DFT-PBEsol predicts that ZrSiS in P4/nmm has a ρ of 5.058 g cm⁻³, an average nearest-neighbor distance ⟨dNN⟩ of 2.589 angstrom, a unit-cell parameter a of 3.522 angstrom, a c of 8.011 angstrom and an average nearest-neighbor distance at the 9-coordinate Zr site of 2.726 angstrom. Experimentally, it has a density of 4.96 g/cm³ (tetragonal, calculated from X-ray cell) and a = 3.545, c = 8.058 Å (tetragonal PbFCl type, single crystal, 293 K, single-crystal X-ray diffraction). DFT-PBEsol gives Li2Sr2CTe in Pmn21 (+1.6% uniaxial strain along [100], other dimensions held) an average nearest-neighbor distance ⟨dNN⟩ of 2.529 angstrom, a shortest Te–neighbor distance in the first coordination shell of 2.792 angstrom and a longest Te–X distance (X = first-shell neighbor) of 3.375 angstrom. r²SCAN+rVV10 predicts that AlBP2 in Cmm2 has a calculated band gap Eg of 0.00 eV. SevenNet-0 (machine-learned potential) gives PbHg2ZnTe4 in Pmm2 a shear modulus (VRH average) of 7.27 GPa and a Young's modulus E in the Hill approximation of 20.30 GPa. DFT-PBE predicts that stannite-type CdCu2SnTe4 has a unit-cell parameter a of 6.322 angstrom, a c of 12.49 angstrom, a ρ of 5.780 g cm⁻³ and an average nearest-neighbor distance ⟨dNN⟩ of 2.670 angstrom. Measurements on it find a = 6.198, c = 12.256 Å (tetragonal) and a density of 6.1318 g/cm³ (tetragonal, calculated from lattice parameters, X-ray diffraction). r²SCAN+rVV10 predicts that F2OPb2 in C2/m has a mean first-shell distance at the Pb site of 2.307 angstrom. PET-MAD-S 1.6 (machine-learned potential) predicts that BGaP2 in P3m1 ([0001] axis strained uniaxially by -1%) has an average volume per atom of 15.6 Å^3/atom. DFT-PBEsol predicts that AlBi3Ga2 in P-3m1 has a ρ of 8.835 g cm⁻³, an average nearest-neighbor distance ⟨dNN⟩ of 3.041 angstrom, a unit-cell parameter a of 5.313 angstrom, a c of 6.100 angstrom and an average nearest-neighbor distance at the 8-coordinate Al site of 3.112 angstrom. PET-OMat-S (machine-learned potential) predicts that rhombohedral LaAlO3 in R-3c has a shear modulus (VRH average) of 115.2 GPa, a Young's modulus E in the Hill approximation of 284.9 GPa, a relative energy E_rel (reference: Imma structure) of 0.20 meV per atom, a polycrystalline Poisson's ratio ν (Hill average) of 0.237, a vL (polycrystal) of 7.239 km s⁻¹ and a transverse acoustic velocity vT in polycrystalline form of 4.250 km s⁻¹. DFT-PBEsol gives TaIrS4 in Pmn21 (+1.6% biaxial strain in the (001) plane) a calculated band gap Eg of 0.26 eV. DFT (LDA) gives Janus SSeSn ((0001) in-plane biaxial strain of +0.75%) (remark: without LO-TO splitting) a top zone-centre optical mode of 305 cm⁻¹. DFT-PBE gives Fe7Ni in C2/m a shortest Ni–neighbor distance in the first coordination shell of 2.468 angstrom and a longest Ni–X distance (X = first-shell neighbor) of 2.480 angstrom. PW91+SOC gives beta-PtTi (under an applied pressure of 9 GPa) an average volume per atom of 15.4 Å^3/atom. Measurements on PtTi (Pm-3m) at ambient pressure find a volume of 16.26 Å³/atom (diffraction). MACE-MPA-0 (machine-learned potential) gives CdHg2Te3 in Imm2 a B0 of 36 GPa. PET-OMat-S (machine-learned potential) gives N4Ti2VZr in P2/m (remark: without LO-TO splitting) a top zone-centre optical mode of 617 cm⁻¹. DFT-r2SCAN gives ordered Si0.75Ge0.25O2 in Pmmm ([100] axis strained uniaxially by +1%) an average volume per atom of 8.2 Å^3/atom. revPBE gives trigonal barium disilicide in P-3m1 (under an applied pressure of 1 GPa) a DOS near EF (about ±0.2 eV) of 0.386 states/eV per atom. DFT-r2SCAN gives zinc-blende aluminum nitride ([111] axis strained uniaxially by +0.75%) an average volume per atom of 10.5 Å^3/atom. In the lab, unstrained AlN (P63mc) shows a volume of 10.43 Å³/atom (diffraction). DFT (LDA) predicts that potassium hexabromoselenate in Fm-3m ([110] axis strained uniaxially by -1%) (remark: doubtful) has a CBM effective mass of 0.25 m_0. SevenNet-0 (machine-learned potential) predicts that FMgNZn in P-6m2 ((0001) in-plane biaxial strain of -3%) has a minimum optical phonon frequency ω_min at the Γ point (imaginary modes negative) of -174.7 cm⁻¹. DFT-r2SCAN predicts that Ag5CuSn2 in Pmm2 (remark: doubtful: it includes the strain energy of another functional's geometry) has a ΔEf of 0.07 eV atom⁻¹. DFT-PBEsol gives ordered In0.5Ga0.5P0.5As0.5 in Cm an average volume per atom of 23.9 Å^3/atom. DFT-HSE06 predicts that barium triselenide in P-421m ([100] axis strained uniaxially by +3%) has a calculated band gap Eg of 1.63 eV. As measured, unstrained BaSe3 (P-421m) has a band gap of 1.6 eV (powder, optical absorption edge). PET-OMat-S (machine-learned potential) gives Ta3Mo2CrN6 in P3m1 a ΔEf of -0.72 eV atom⁻¹. TPSS predicts that a two-dimensional (2D) nanosheet of nickel fluoride has a largest single-site spin moment (m_max) of 1.702 μB. PET-OMAD-S (machine-learned potential) predicts that ordered Cd0.5Hg0.5Se0.25Te0.75 in Cm has an average volume per atom of 32.9 Å^3/atom. DFT-PBEsol gives FeLi3 in Pm-3m a DOS near EF (about ±0.2 eV) of 1.354 states/eV per atom, a Fermi-surface average of vF of 1.854 10⁵ m/s, a spin polarization around the Fermi energy of -71.03 % and a largest single-site spin moment (m_max) of 2.881 μB. LAK gives BaSrNbTiO6 in Pmmm a DOS near EF (about ±0.2 eV) of 0.231 states/eV per atom. DFT-r2SCAN predicts that Mo3Pt in Pm-3m has an average volume per atom of 15.4 Å^3/atom. In the lab, Mo3Pt (Pm-3n) shows a volume of 15.50 Å³/atom (diffraction). PET-MAD-S 1.6+D3(BJ) (machine-learned potential) gives ordered ZnCl1.5Br0.5 in P3m1 a C44 of 6.58 GPa. DFT-PBEsol predicts that a two-dimensional (2D) nanosheet of C2NbSb has a directionally averaged hole effective mass (harmonic mean) of 0.678 m_0. SevenNet-l3i5 (machine-learned potential) predicts that N2NbV in P4/mmm has a ΔEf of -0.90 eV atom⁻¹.